Computed values

We ran r2SCAN on LaPd2Ge (Pnma) and found that its volume is 20 Å³ per atom.
We ran r2SCAN on strontium calcium molybdenum oxide (Sr2CaMoO6) (Fm-3m, cubic) and found that its volume is 14 Å³ per atom. Experimentally, Sr2CaMoO6 (P21/c) has a volume of 13.79 Å³/atom (diffraction).